First-principles data

AlGaIn6N8 [Cm], neutral missing nitrogen atom (V_N) (site 4 of 8), supercell of 32 atoms by r2SCAN+D3(BJ)-ATM → calculated largest gap near E_F 1.410 eV, calculated E_gap (HOMO-LUMO) 0.000 eV
KNbO3 [Pm-3m] by r2SCAN meta-GGA → atomic volume 12.8 Å³/atom [expt.: KNbO3 (P4mm): volume 12.98 Å³/atom (diffraction)]
Zn3Zr2(0 0 1) surface [Cmcm], 8.4 Å slab by DFT (PBEsol) → work function φ 4.24 eV
Cu5Pd6V(0 1 0) surface [Cmmm], 5.8 Å slab by DFT (PBEsol) → work function φ 4.80 eV
CdHgS2 [Pmc21], Te substituting for S (site 2 of 2), 1 in 16 by MACE-MPA-0+D3(BJ) (machine-learned potential) → substitution energy 0.64 eV
SnPtSc2 [P21/m], neutral missing platinum atom (V_Pt), supercell of 32 atoms by DFT (PBEsol) → density of states within about 0.4 eV of the Fermi energy 0.587 states/eV per atom
Pd3Pt4Ir [C2/m], gold dopant on a palladium site (Au_Pd) (next to 4 Pd and 8 Pt), substituted fraction x = 1/12 by BEEF-vdW (remark: doubtful: it includes the strain energy of another functional's geometry) → substitution energy 0.20 eV
Bi2OS2 [P4/nmm], antimony dopant on a bismuth site (Sb_Bi) (4-fold site), Sb doping level: 5% by DD-RSH-CAM (remark: doubtful) → calculated largest gap near E_F 1.249 eV, calculated E_gap (HOMO-LUMO) 1.249 eV [expt.: undoped Bi2OS2 (tetragonal layered, CeOBiS2 type, P4/nmm): band gap 0.99 eV (powder, diffuse reflectance)]
rhombohedral LN [R3c], vanadium dopant on a niobium site, substituted fraction x = 1/8 by RS-DDH → calculated largest gap near E_F 4.969 eV, calculated E_gap (HOMO-LUMO) 4.969 eV [expt.: undoped LiNbO3 (R3c): band gap 3.95 eV (optical absorption)]
ZnPd8Mg2 [P4/mmm] by PET-OMat-S (machine-learned potential) → arithmetic mean of the Voigt and Reuss shear moduli 26.15 GPa, Hill-averaged Young's modulus 73.27 GPa, elastic stiffness constant C11 136.2 GPa, elastic stiffness constant C12 120.7 GPa, elastic stiffness constant C13 116.2 GPa, elastic stiffness constant C33 132.3 GPa
Ag3Au2Y3 [P31m], neutral hydrogen interstitial defect (H_i), supercell of 24 atoms by DFT (PBEsol) → density of states within about 0.4 eV of the Fermi energy 0.594 states/eV per atom
Pt2Sr2Sb3As [Amm2] by r2SCAN meta-GGA → calculated electronic band gap 0.00 eV
AlGa4InSb6 [Pm], neutral antimony-on-gallium antisite (Sb_Ga) (site 2 of 4), vs. pure elements, 24 atoms/cell by r2SCAN meta-GGA (remark: doubtful) → defect formation energy 1.87 eV
tetragonal CeC2 [I4/mmm], (110) surface, 7.9 Å film by r2SCAN meta-GGA → work function φ 2.62 eV [expt.: CeC2 (I4/mmm): work function 2.49 eV]
NaRbTeBr6 [P312], neutral oxygen interstitial defect (O_i), vs. pure elements, 27 atoms/cell by MACE-MPA-0 (machine-learned potential) → defect formation energy -0.10 eV
NbFr2Br6 [Fm-3m] by r2SCAN+SOC → formation energy from the elements -1.65 eV/atom